Simulation summary

With PBE+D3(BJ), we obtain for Ca2FeO3Cl [P4/nmm] a calculated band gap of 0.0 eV. Experimentally, it has an optical gap of 2.19 eV (from a direct-gap Tauc fit, at an unstated temperature, by optical absorption).
Calculations on HfZrTi2O8 [#6] with DFT-PBE yield a calculated band gap of 2.1 eV.
Calculations on the (11-20) facet of magnesium tin nitride (MgSnN2) [#156] (5.2 Å film) with vdW-DF2 yield a calculated band gap of 0.2 eV. When bulk MgSnN2 (alloy, Fm-3m) is measured, the band gap is 2.3 eV.
With DFT-PBE, we obtain for In4AsSb2P [Pm] a calculated band gap of 0.0 eV.
With DFT-r2SCAN, we obtain for In3YN4 [#11] a calculated band gap of 1.0 eV.
Calculations on a slab cut parallel to the (0001) plane of germanium nitride (Ge3N4) (about 8 Å thick, with Sb for the outermost N) with PBE0@PBE yield a calculated band gap of 1.9 eV.
Calculations on NaO3Br [#198] with HSE06@PBE yield a calculated band gap of 6.3 eV. Measurements on it find an optical gap of 4.85 eV (single crystal, fundamental absorption, indirect transitions, optical absorption).
With revPBE, we obtain for the (010) facet of tantalum pentoxide (Ta2O5) [#59] (6.6 Å film) a calculated band gap of 1.8 eV. In experiments on bulk Ta2O5 (phase not stated), the band gap is 4.0 eV (approximate).
With DFT-r2SCAN, we obtain for Sn3Si2 [#8] a calculated band gap of 0.0 eV.
With DFT-PBE, we obtain for Mg4Se3S [#221] a calculated band gap of 1.9 eV.
Calculations on the (11-20) surface of MgCdTe2 [P3m1] (6.9 Å film) with DFT-PBEsol yield a calculated band gap of 2.2 eV.
Calculations on the (11-20) surface of InGaN2 [P3m1] (8.4 Å film) with HSE06@PBE yield a calculated band gap of 1.7 eV. Measurements on In0.5Ga0.5N (alloy, wurtzite, P63mc) find a band gap of 1.75 eV (film, 295 K, optical absorption).